r2SCAN+rVV10 predicts that a neutral Sr vacancy in Sr8Sb5Cl (I-4) has a change of the net moment by a vacancy of 0.00 μB.

HSE06 gives 1T-zirconium diselenide a calculated band gap of 0.96 eV. In experiments on ZrSe2 (P-3m1), the band gap is 1.18 eV.

HSE06 gives Ti2ZnN (P63/mmc) a calculated band gap of 0.00 eV.

r2SCAN+U predicts that copper zinc vanadium oxide (Cu3ZnV4O14) (P1) has an energy of a vacancy of O in a face of 2.56 eV.

r²SCAN predicts that the Sc-Cu-Ag-Ga compound Sc16Cu32AgGa15 (Im-3m) has a bulk modulus of 119 GPa.

r2SCAN+rVV10 gives As2Ba5O2 (C2/m) a shear modulus of 19 GPa and a Young's modulus of 48 GPa.

r²SCAN predicts that the (107) surface plane of Li-Mg-Ag compound LiMg2Ag2 (I4/mmm) has a surface energy of 0.84 J/m².

r²SCAN predicts that the Fe-Co compound FeCo6 (I4/mmm) has a shear modulus of 109 GPa and a Young's modulus of 277 GPa.

r²SCAN gives barium iridium oxide (Ba2IrO6) (Fm-3m) an elongation of the equilibrium shape of 1, a flatness of the equilibrium shape of 1, a mean surface energy of the equilibrium shape of 0.354 J/m² and a formation energy of a 5 nm particle of -1.701 eV per atom.

the study of a defect (r2SCAN+rVV10, against HSE06's band edges) predicts that interstitial O in InSiTe3 (P-31m) has a defect's formation energy in mid-gap, under the growth that favours it of 2.59 eV and an interstitial's formation energy in mid-gap, from its element of -1.78 eV.

RPBE predicts that the (131) surface plane of Ca-Mg-Zn compound CaMg4Zn2 (Cmmm) has an adsorption energy of H by RPBE of -0.15 eV.

r²SCAN gives Cu8HfTi15O40 (P1) a volume of 10.6 Å³ per atom.

r²SCAN gives the Th-Pd-Al compound ThPd5Al2 (I4/mmm) a volume of 16.4 Å³ per atom.

r2SCAN+rVV10, against HSE06's band edges predicts that Si on S's site in Ge4SeS3 (P-1) has a defect's donor level, below the conduction-band bottom of 1.35 eV.

r2SCAN+rVV10 gives copper magnesium aluminum selenide (CuMg2AlSe4) (I-4) a volume of 23.6 Å³ per atom.

r²SCAN gives GeO8Ti3 (C222) an elongation of the equilibrium shape of 1.27, a flatness of the equilibrium shape of 1.01, a share of the equilibrium shape on its main form of face of 46 %, a mean surface energy of the equilibrium shape of 0.881 J/m², a formation energy of a 5 nm particle of -2.838 eV per atom and a sphericity of the equilibrium shape of 0.91.

r2SCAN+rVV10 predicts that As2Te4Zr5 (C2/m) has a density of 6.80 g/cm³, an energy above competing phases of -7 meV/atom, a cohesive energy of 5.37 eV/atom and a states at Fermi level of 0.57 per eV per atom.

r²SCAN predicts that Li2S4SiSr (I-42m) has a density of 2.61 g/cm³, an energy above competing phases of -25 meV/atom and a cohesive energy of 4.26 eV/atom. Experimentally, it has a density of 2.661 g/cm³ (tetragonal, X-ray density).

r2SCAN+rVV10 gives NiS3Sb (C2/m) a shear modulus of 23 GPa and a Young's modulus of 60 GPa.

r²SCAN gives the (170) surface of YFeSi2 (Cmcm) a surface energy of 1.37 J/m².

r²SCAN predicts that titanium niobium carbide (Ti5NbC3) (C2/m) has a largest atomic moment of 0.04 μB, a magnetisation of 0.02 T and a size of the spin polarisation at Fermi level of 11 %.

r²SCAN gives dysprosium nickel arsenide (DyNi4As2) (P42/mnm) a density of 9.40 g/cm³, an energy above competing phases of 5 meV/atom and a states at Fermi level of 0.72 per eV per atom.

r²SCAN gives yttrium scandium selenide (YScSe3) (Pnma) a calculated band gap of 1.67 eV.

r²SCAN gives Fe5Ga2Ge (I4/mmm) a shear modulus of 65 GPa and a Young's modulus of 169 GPa.

the study of a defect (r2SCAN, against HSE06's band edges, with one trapped carrier's self-interaction removed) predicts that a Li-on-Mg substitution (LiMg) in magnesium orthogermanate (Pnma) has a defect's formation energy in mid-gap, under the growth that favours it of 0.69 eV.

HSE06 gives lanthanum magnesium vanadium oxide (La2MgVO6) (R-3) a calculated least direct gap of 2.90 eV and a calculated band gap with spin-orbit coupling of 2.79 eV.

the study of a defect in HSE06 (with r2SCAN+rVV10's lattice and size correction) predicts that a Br-on-Se substitution (BrSe) in Bi2SSe2 (Pnma) has a defect's acceptor level by HSE06, above the valence-band top of 1.45 eV, a defect's deepest level by HSE06, from the nearer band edge of 0.13 eV and a Br's donor level below the conduction-band bottom, by HSE06 of 0.13 eV.

r²SCAN predicts that the (103) surface plane of Ba-Pd-Bi compound BaPd2Bi2 (P21/m) has a work function of 3.61 eV.

HSE06 predicts that Ag16Hg7TiSn8Se8S24 (Cm) has a calculated band gap of 0.00 eV.

vdW-DF-cx gives LaNiSb (P63/mmc) a volume of 23.1 Å³ per atom.

r²SCAN predicts that TiNiSi-type CoGeMn has a shear modulus of 64 GPa and a Young's modulus of 169 GPa.

r2SCAN+U gives the (110) surface of Mg2FeF6 (P42/mnm) an ionization energy of 5.65 eV.